[PBEsol] trigonal Sn₆CuTi₁₀ (P3̄1m, trigonal), sheared by +1.5% between the [11̄00] and [112̄0] axes: mean distance to the nearest neighbour = 2.649 Å, shortest distance from Sn to its first shell of neighbours = 2.732 Å, longest distance from Sn to its first shell of neighbours = 3.405 Å
[LAK] tetragonal Be₄HgTe₅ (I4̄, tetragonal): hole mass (harmonic mean over directions) = 0.299 m_e
[PBEsol] hcp Pb (P63/mmc): volume = 29.7 Å³/atom; vs experiment: volume = 29.31 Å³/atom (diffraction)
[PBE] clinoenstatite (MgSiO3) (P21/c): mean electron effective mass = 0.42 m_e
[PBEsol] trigonal MoAl₂O₆ (P3̄1m, trigonal): elastic Debye temperature = 917.1 K
[PET-OMat-S+D3(BJ) (machine-learned potential)] monoclinic MoHfO₅ (Pm, monoclinic), (001)-plane biaxial strain: -1.5%: energy relative to the unstrained cell = 4.871 meV/atom, mean in-plane stress, positive in tension = -3.919 GPa
[PBE+D3(BJ)] trigonal Pt₂SnS₆ (P3̄1m, trigonal): calculated band gap = 0.92 eV
[PBE] tetragonal Zr₂HfSiO₈ (I4̄, tetragonal): hole mass (harmonic mean over directions) = 2.215 m_e
[LAK] tetragonal Y₂Ba₃O₅F₂ (I4/mmm, tetragonal), with the lattice vectors of Ba₃In₂O₅F₂: calculated band gap = 3.70 eV
[PET-OMat-S (machine-learned potential)] NaInS2 (R-3m): lowest optical phonon at the zone centre (negative if imaginary) = 113.9 cm⁻¹
[LDA] β-silicon nitride, initial structure: P63: formation energy = -1.40 eV/atom; vs experiment: formation enthalpy = -828 kJ/mol (powder, 298.15 K, fluorine combustion calorimetry)
[PET-OMat-S (machine-learned potential)] β-iron monoboride (Pnma, orthorhombic): volume = 8.0 Å³/atom; vs experiment: volume = 8.23 Å³/atom (300 K, diffraction)
[PBE] rhombohedral ZnCdTe₂ (R3m, rhombohedral), -1% [112̄0] uniaxial strain: volume = 32.7 Å³/atom
[PET-OMAD-S (machine-learned potential)] tetragonal CdAg₂ (I4/mmm, tetragonal) (remark: without LO-TO splitting): highest zone-center phonon frequency = 138 cm-1
[HSE06@PBE] monoclinic Al₃GaN₄ (Cm, monoclinic), P3m1 ordering: calculated band gap = 4.72 eV; vs experiment: Al0.75Ga0.25N (alloy, wurtzite, P63mc): band gap = 5.25 eV (film, 300 K, deep-UV photoluminescence)
[revTPSS] tetragonal SnRuBa₂O₆ (P4/mmm, tetragonal), +2% [100] uniaxial strain: calculated band gap = 0.00 eV